DFT results

S₃Sc₆Te₂ [C2/m]
functional: r²SCAN
crystal elongation from the Wulff construction: 1.02
Wulff shape flatness: 1.019
dominant facet family's share of the equilibrium crystal shape (ECS) area: 65 %
Wulff-shape surface energy Σγ_hkl A_hkl/ΣA_hkl: 0.56 J/m^2
formation energy of a 5 nm nanoparticle: -1.451 eV per atom
sphericity Ψ of the equilibrium particle shape: 0.81

ClErO₃Ti [C2/m]
functional: r²SCAN
formation energy: -3.43 eV per atom

ordered Mg₀.₅Cd₀.₅O [R-3m]
functional: r²SCAN
density ρ: 6.27 g/cc
signed distance to the hull of all other phases (positive above): 59 meV/atom
cohesion energy: 4.17 eV per atom

Sb₂Si₂Zr₅ [Cmce]
functional: r²SCAN
modulus of elasticity in shear: 32 GPa
modulus of elasticity: 87 GPa

GaLiMgRh(331) [F-43m]
functional: r²SCAN
surface formation energy: 1.08 J/m^2

γ-N₃Nb₄ [I4/mmm], isolated Os solute atom
functional: r²SCAN
enthalpy of solution of Os: 2.56 eV
Os solution enthalpy at saturation: 2.59 eV
volume change per Os solute atom: -2.9 Å^3

La₈Pt₁₇Sb₁₄ [I4cm]
functional: r²SCAN
modulus of elasticity in shear: 31 GPa
modulus of elasticity: 86 GPa

CdS₄Sb₂ [C2/m]
functional: a fit to the RPA's screening (on r2SCAN's bands)
inverse range of the dielectric screening: 1.19 Å⁻¹

As₁₆Be₈GaSn₇(101) [I-4]
functional: r²SCAN
surface formation energy: 0.85 J/m^2

BaGeNa₂O₄ [I-42m]
functional: HSE
formation energy: -2.08 eV per atom

GaLa₃OS₅ [Pnma]
functional: HSEsol
calculated bandgap energy: 1.85 eV
observed: band gap = 2.3 eV (diffuse reflectance)

Br₆Rb₃Sn [R-3]
functional: r²SCAN
density ρ: 3.43 g/cc
signed distance to the hull of all other phases (positive above): 33 meV/atom
cohesion energy: 2.88 eV per atom

Mn2CoAl [F-43m], (111) surface
functional: r²SCAN
surface formation energy: 2.41 J/m^2

Ca3Ga2O6 [P21/c]
functional: HSE
calculated direct gap Eg^dir: 5.02 eV
density ρ: 3.84 g/cc
signed distance to the hull of all other phases (positive above): 82 meV/atom

Ni₃Sr [P6₃/mmc]
functional: r²SCAN
formation energy: 0.00 eV per atom

β-Bi₂Rh
functional: r2SCAN+rVV10
compression modulus: 47 GPa